| formula | symmetry | system | expt. | theory | remark | result |
|---|---|---|---|---|---|---|
| W2Se3S | Cm | sheet, 1 layer | - | HSE06@PBE | - | calculated smallest direct gap 2.125 eV |
| ordered W0.5Mo0.5Se1.5Te0.5 | P3m1 | neutral Se-site vacancy (site 3 of 6), 36-atom cell, from the pure elements | - | PET-OMat-S+D3(BJ) (machine-learned potential) | - | defect formation energy 3.4 eV |
| SrPbTi2O6 | P4mm | Cl substituting for O (4-fold site), 16.7% Cl | - | PBEsol | - | a-axis lattice constant 5.493 Å; cell length c 5.100 Å; average distance from the dopant site to its nearest neighbor 2.375 Å; per-atom volume change ΔV/V_0 26.95 % |
| hexagonal close-packed zirconium | - | (0001) slab, 12.9 Å film | Zr (P63/mmc): work function = 4.12 eV (thermionic emission) | revPBE | - | E_vac − E_F 4.1 eV |
| CuSnO2 | P4mm | isolated sheet, 2 layers | - | PBE+D3(BJ) | doubtful | D(E) averaged from about 0.2 eV below to about 0.2 eV above E_F 0.276 states/eV per atom |
| beta-gallium selenide | P63/mmc | isolated sheet, 1 layer | GaSe (P63/mmc): band gap = 3.5 eV (film, doped, 1 layer, 77 K, scanning tunnelling spectroscopy) | HSE06 | - | calculated band-gap energy 3.0 eV |
| indium(III) telluride (In2Te3) | R-3m | - | a = 4.27, c = 29.65 Å (tetradymite type, high-pressure phase) | PBE+D3(BJ) | - | a-axis lattice constant 4.271 Å; cell length c 28.19 Å |
| ordered LiI0.75Cl0.25 | Pm-3m | - | - | PBE | - | average high-frequency dielectric constant 3.803; orientationally averaged refractive index in the long-wavelength limit 1.950; Δn (n_e − n_o) 0.000 |
| palladium (Pd) | - | (001) slab, 7.9 Å film | Pd (fcc, Fm-3m): mean surface energy = 2.1 J/m² | PBE | - | surface energy σ 1.6 J/m² |
| NiCuAl2 | P4/mmm | (110) surface, 4.1 Å film | - | LDA | - | D(E) averaged from about 0.2 eV below to about 0.2 eV above E_F 0.357 states/eV per atom |
| HfVSi4 | Amm2 | (010) slab, 3.6 Å film | - | PBE | - | D(E) averaged from about 0.2 eV below to about 0.2 eV above E_F 1.253 states/eV per atom |
| rock salt zirconium nitride | Fm-3m | - | - | LDA | - | D(E) averaged from about 0.4 eV below to about 0.4 eV above E_F 0.311 states/eV per atom |
| ordered Sc0.75In0.25N | I4/mmm | neutral In-site vacancy, 32-atom cell, from the pure elements | - | MACE-MPA-0+D3(BJ) (machine-learned potential) | - | defect formation energy 4.2 eV |
| Mg2Cu3Zn | R-3m | - | - | PBE | - | a-axis lattice constant 5.064 Å; cell length c 12.17 Å |
| Na5C3N6 | Im-3m | H substituting for C, 1 in 6 | - | PBE | - | substitution energy 6.8 eV |
| YLuCl6 | - | Te atom occupying a Cl lattice site in a sheet, 1 in 24 | - | RPBE | - | ionization energy 6.3 eV |